Simulation summary

tetragonal Cu2ZnTiS4 in I-4 / PET-OMat-S (machine-learned potential) / average volume per atom: 19.2 Å³/atom
hexagonal Y4P2Se3 in P-6m2, fixed Y4P2S3 cell / r²SCAN / nearest-neighbor distance averaged over all atoms: 2.735 Å / average distance from the Se site to its 4 nearest neighbors: 2.669 Å
NbMoN2 in P-6 / GGA-PBE / average DOS within approximately ±0.4 eV of the Fermi level: 0.481 states/eV per atom
orthorhombic MgCoO2 in Pmn2_1 / GGA-PBEsol (remark: not the ground state) / average volume per atom: 12.1 Å³/atom
hcp Ir in P63/mmc, -3% biaxial strain in the (0001) plane, other dimensions held / GGA-PBE / average DOS within approximately ±0.2 eV of the Fermi level: 1.118 states/eV per atom / mean Fermi velocity ⟨vF⟩: 5.848 10⁵ m/s / E_strain: 72.20 meV per atom / mean in-plane stress (negative in compression): -28.95 GPa
tetragonal MgZn2Te3 in P-4m2 / HSE06@PBE / theoretical smallest valence-to-conduction band gap at the same k-point: 2.423 eV
tetragonal CdBeTiPb2 in P4/nmm / PET-OMat-S (machine-learned potential) / average volume per atom: 24.2 Å³/atom
orthorhombic germanium telluride / LDA (remark: doubtful) / average volume per atom: 25.0 Å³/atom; vs experimental value: GeTe (Fm-3m): volume = 27.16 Å³/atom (diffraction)
cubic cuprous oxide in Pn-3m, [001] axis strained uniaxially by +1.5% / MACE-MPA-0+D3(BJ) (machine-learned potential) (remark: without LO-TO splitting) / highest Γ-point phonon frequency: 636 cm⁻¹; vs experimental value: unstrained Cu2O (cuprite, Pn-3m): highest zone-centre phonon = 605 cm⁻¹ (single crystal, infrared reflectance with Kramers-Kronig transformation)
orthorhombic SnGeO4 in Pmmm / GGA-PBE / formation energy: -1.55 eV/atom
trigonal LiBaGaF6 in P-31c / GGA-PBE / cell length a: 5.326 Å / cell parameter along the c axis: 11.18 Å / theoretical density: 3.965 g/cm³ / nearest-neighbor distance averaged over all atoms: 2.026 Å
ZnSe in Fm-3m / SevenNet-l3i5 (machine-learned potential) / energy relative to zinc blende: 309.3 meV per atom
orthorhombic SnIn in Imma / GGA-PBE (remark: doubtful: it includes the strain energy of another functional's geometry) / total energy with respect to the C2/m-ordered phase: 4.590 meV per atom
tetragonal Cu2CN2 in I4/mmm / B3LYP / theoretical band-gap energy: 2.08 eV
rutile germanium dioxide in P4_2/mnm, [100] axis strained uniaxially by -2% / LDA / E_strain: 2.040 meV per atom / uniaxial stress (+ tensile, − compressive): -3.934 GPa
tetragonal CdZn4Te5 in I-4m2, +1.5% isotropic strain within the (001) plane / bond-order (force field) / average volume per atom: 28.9 Å³/atom
Al4Te2SeS in P3m1 / PET-OMAD-S+D3(BJ) (machine-learned potential) (remark: without LO-TO splitting) / highest Γ-point phonon frequency: 450 cm⁻¹
Ga5AlN6 in P3m1 / LDA (remark: doubtful: it includes the strain energy of another functional's geometry) / formation energy: -1.11 eV/atom
TiMoCo6 in P-6m2 / EAM (force field) / lowest optical-branch frequency at the BZ center (negative for an imaginary mode): 68.09 cm⁻¹
Sc2O3 in C2/m / GGA-PBE / theoretical density: 3.456 g/cm³ / nearest-neighbor distance averaged over all atoms: 2.018 Å / cell length a: 13.16 Å / cell parameter along the b axis: 3.288 Å / cell parameter along the c axis: 6.330 Å / angle between the a and c axes of the conventional cell: 104.7 °; vs experimental value: Sc2O3 (cubic, Ia-3): density = 3.86 g/cm³ (293 K)
Heusler MgNi2In in Fm-3m / GGA-PBEsol / average volume per atom: 14.2 Å³/atom
orthorhombic Al4PAs3 in Pmm2, +2% isotropic strain within the (001) plane / LDA / direction-averaged hole mass mh (harmonic mean): 0.244 m_0
wurtzite InSb in P63mc / PET-OMAD-S+D3(BJ) (machine-learned potential) (remark: without LO-TO splitting) / highest Γ-point phonon frequency: 183 cm⁻¹; vs experimental value: InSb (zinc blende, F-43m): highest zone-centre phonon = 180 cm⁻¹ (Raman spectroscopy)
monoclinic Mo4S5Se3 in Cm, -3.6% isotropic strain within the (100) plane / GFN1-xTB (tight binding) (remark: doubtful: it relaxed to a cell whose proportions differ from the given one's by over 8%) / CBM effective mass: 0.86 m_0